Simulation summary

Task: estimate the GGA-PBEsol result for Ge₂Si (Fm-3m) (remark: without LO-TO splitting).
Answer: highest phonon wavenumber at q = 0 (without LO–TO splitting) 233 1/cm

Task: estimate the PET-OMAD-S (machine-learned potential) result for NaKS (F-43m) (remark: without LO-TO splitting).
Answer: highest phonon wavenumber at q = 0 (without LO–TO splitting) 192 1/cm

Task: estimate the PET-MAD-S 1.6 (machine-learned potential) result for FrNiH (Cmcm) (remark: without LO-TO splitting).
Answer: highest phonon wavenumber at q = 0 (without LO–TO splitting) 1453 1/cm

Task: estimate the r²SCAN result for w-BN (P63mc) (+2.25% shear strain between [11-20] and [1-100]) (remark: without LO-TO splitting).
Answer: highest phonon wavenumber at q = 0 (without LO–TO splitting) 1146 1/cm
As measured, unstrained BN (hexagonal, P63/mmc) has a highest zone-centre phonon of 1370 cm⁻¹ (Lorentz oscillator parameters from literature infrared data).

Q: What does r²SCAN give for ScGaAlN₃ (P3m1) (+1% uniaxial strain parallel to [1-100]) (remark: without LO-TO splitting)?
A: The highest phonon wavenumber at q = 0 (without LO–TO splitting) is 721 1/cm.

Task: estimate the MACE-MPA-0 (machine-learned potential) result for LaZrCo2 (P4/mmm) (remark: without LO-TO splitting).
Answer: highest phonon wavenumber at q = 0 (without LO–TO splitting) 184 1/cm

Q: What does GGA-PBEsol give for Mg3CdTeS3 (R3m) (remark: without LO-TO splitting)?
A: The highest phonon wavenumber at q = 0 (without LO–TO splitting) is 319 1/cm.

Q: What does r²SCAN give for BeZn₂STe₂ (P6₃mc) (biaxially strained by -1.5% in the (11-20) plane) (remark: without LO-TO splitting)?
A: The highest phonon wavenumber at q = 0 (without LO–TO splitting) is 594 1/cm.